First-principles data

Formula	Symmetry	Case	Functional	Remark	Result	experiment
Zr2AlSi2	P4/mbm	slab: large	RPBE	−1.53 eV on another face	ΔE_O (RPBE) -1.94 eV	-
Pb2TeS	R-3m	-	HSE	-	calculated E_g (direct) 1.05 eV; calculated energy gap including spin-orbit interaction 0.31 eV	-
La9Co2In3	P-3m1	-	r²SCAN	-	average formation energy E_f for a vacancy set 1.20 eV	-
SrNd2BeO5	Pna21	-	r²SCAN	-	mean atomic volume 12.7 Å³/atom	-
Ga15Sn8IrO32	P1	-	r²SCAN	-	mean atomic volume 14.9 Å³/atom	-
CuGa3As2Te2	P-4m2	(001) facet	HSE06, as a correction to r2SCAN+rVV10	-	E_vac − E_VBM (HSE06) 4.78 eV; hybrid-functional (HSE06) electron affinity at the most stable facet 3.70 eV	-
iridium pernitride	P21/c	-	HSE	-	calculated energy gap 1.15 eV	-
Ca2Sn3O8	C2/m	-	TASK	-	excess of the minimum direct energy gap over E_g (DFT, TASK functional) 0.27 eV	-
Ca6HfO8	Fm-3m	Ca-site vacancy (V_Ca)	the study of a defect (r2SCAN, against HSE06's band edges, with one trapped carrier's self-interaction removed)	-	mid-gap defect formation energy in the most favourable chemical-potential limit 0.54 eV	-
Sc2Ag2Zn15	R-3m	(0001) surface	RPBE	on the ScZn3 side of (0001), C next to Sc, H to Sc and Zn	activation barrier E_a for dissociating gaseous CH4 on the surface, calculated with the RPBE functional 1.391 eV; transition-state energy E_TS for dissociative adsorption of CH4 with the RPBE functional 1.39 eV	-
YAg8Al7Te16	I-4	-	HSEsol	-	mass per unit volume 5.42 g/cc; formation energy ΔE_cp relative to the most competing phases 36 meV per atom	-
Rb3ScV2O8	P-3m1	(0001) surface	r²SCAN	-	VBM depth below vacuum 5.80 eV	-
KPtSb2	Cmcm	-	r2SCAN+rVV10	-	net magnetic moment μ 0.00 μB per atom	-
BiMg2FeO6	R3	start: r²SCAN	G0W0 from r2SCAN	-	fundamental gap from single-shot GW on top of r²SCAN 2.22 eV; spin-conserving E_g^dir (G0W0/r²SCAN) 2.22 eV; CBM exchange splitting ΔE_ex (G₀W₀/r²SCAN) 0.00 eV; valence band edge spin splitting (G0W0 on r2SCAN) 0.00 eV	-
zinc telluride	-	(110) facet, against: water	HSE06, as a correction to r2SCAN+rVV10	-	E_vac − E_VBM (HSE06) 5.63 eV; E_vac − E_C (HSE06) 3.31 eV	ionisation energy = 5.75 eV ((110) face); ZnTe (F-43m): electron affinity = 3.5 eV (approximate value)
NiIr7N16	P1	-	r²SCAN	-	bulk modulus 343 GPa	-
Y16Hf15MoO56	R-3m	-	r²SCAN	-	mean atomic volume 12.9 Å³/atom	-
Rb3CuO2	P21/c	-	r²SCAN	-	mean atomic volume 23.6 Å³/atom	volume = 23.79 Å³/atom (diffraction)
Fe2Co5Ni5	Pmm2	-	r²SCAN	-	net magnetic moment μ 1.53 μB per atom	-
Sc2SnSb	Cmcm	-	r2SCAN+rVV10	-	net magnetic moment μ 0.00 μB per atom	-
Ta5W3	P4/mmm	(112) facet	r2SCAN+rVV10	-	work function 4.27 eV	-
Hf3TcIn2	P4/mmm	-	r²SCAN	-	mass per unit volume 11.78 g/cc; formation energy ΔE_cp relative to the most competing phases 41 meV per atom; E_coh 5.37 eV per atom; DOS(E_F) 0.44 per eV per atom	-
VCrGeC	P-3m1	(01-11) surface	r²SCAN	-	γ_surf 1.86 J/m²	-
chalcopyrite-type BeSiP2	-	-	a fit to the RPA's screening (on r2SCAN's bands)	-	inverse screening length 1.28 Å⁻¹	-